Simulation summary

Compound & Symmetry & System & Theory & Result & experiment \\
\hline
titanium tantalum niobium nitride Ti2TaNbN4 & P2/m & - & DFT (PBEsol) & density of states within about 0.2 eV of the Fermi level 0.441 states/eV per atom & - \\
MoReSSe3 & P3m1 & - & rVV10 & net moment 0.03 μB/atom & - \\
Ge2CdZnO4 & Pm & - & MACE-MPA-0 (machine-learned potential) & volume 15.0 Å³/atom & - \\
hexagonal cesium magnesium chloride & - & +1% isotropic strain within the (0001) plane & DFT (PBE) & lowest optical phonon at the zone centre (negative if imaginary) 27.76 cm⁻¹; mean electronic relative permittivity 2.591; long-wavelength refractive index (mean over directions) 1.610; birefringence (extraordinary less ordinary index) 0.019 & - \\
CSn2 & Imma & - & DFT (PBEsol) & volume 20.3 Å³/atom & - \\
silver scandium selenide AgScSe2 & I4_1/amd & - & MACE-MPA-0 (machine-learned potential) & volume 22.8 Å³/atom & - \\
BaCu3Ru4O12 & Im-3 & - & DFT (PBE) & energy of formation -1.02 eV/atom & - \\
Ti2HfSe5Te & - & sheet & DFT (PBEsol) & density of states within about 0.2 eV of the Fermi level 0.284 states/eV per atom & - \\
intermetallic PdIr & R-3m & +2.4% isotropic strain within the (0001) plane & DFT (PBEsol) & lattice constant a 2.790 Å; lattice constant c 26.20 Å; density 16.84 g/cm³; mean distance to the nearest neighbour 2.688 Å; shortest distance from Pd to its first shell of neighbours 2.725 Å; longest distance from Pd to its first shell of neighbours 2.790 Å & - \\
Ca2Pb3Sn3 & P-4m2 & - & PBE+SOC & density of states within about 0.2 eV of the Fermi level 0.397 states/eV per atom & - \\
chalcopyrite zinc germanium arsenide & - & +3% isotropic strain within the (001) plane & HSE03 & calculated band gap 0.52 eV & unstrained ZnGeAs2 (chalcopyrite, I-42d): band gap = 1.15 eV (300 K) \\
ordered Ga0.75Al0.25N & P3m1 & +1.2% isotropic strain within the (10-10) plane & HSE06@PBE & calculated smallest direct gap 3.431 eV & Ga0.75Al0.25N (alloy, P63mc): band gap = 3.95 eV (film, 106 nm, 300 K, spectroscopic ellipsometry) \\